| Compound | Symmetry | Case | measured | Theory | Calculated band gap [eV] |
|---|---|---|---|---|---|
| ZnSe | P42/mnm | - | ZnSe (cubic, F-43m): band gap = 2.67 eV (300 K) | HSE | 2.47 |
| YOs2 | Fd-3m | - | YOs2 (P63/mmc): band gap = 0 eV (a metal, no gap) | HISS | 0.00 |
| MoWFe2Pt4 | P4/mmm | m/n superlattice, m = 1, n = 1 | - | HISS | 0.00 |
| Hf2TaNbSi2 | Pma2 | m/n superlattice, m = 1, n = 1 | - | HSE | 0.00 |